Simulation summary

monoclinic HfO2 (P21/c), on the r2SCAN structure
functional: DD-r2SCANH with spin-orbit coupling
calculated band gap: 6.54 eV
experiment: band gap 5.9 eV

α-Cr2O3, geometry optimized at the r²SCAN+U level
functional: HISS
calculated least direct gap: 5.82 eV
experiment: Cr2O3 (corundum, R-3c): smallest direct gap 3.2 eV (film, 300 K, UV-Vis-IR absorption)

trirutile-type NiTa2O6
functional: PBEsol
electronic permittivity: 7.08

Pd3Pb (Pm-3m)
functional: BLYP
volume: 18.7 Å³ per atom
experiment: volume 16.16 Å³/atom (diffraction)